Calculated properties

1. CeRuSiH in P4/nmm: PBEsol DOS near E_F (about ±0.4 eV) 1.736 states/eV per atom, spin polarization near E_F 30.93 %, maximum site-projected spin moment 0.331 Bohr magnetons; vs measured: ordered moment 1.68 μB (for Ce, 1.5 K, neutron powder diffraction)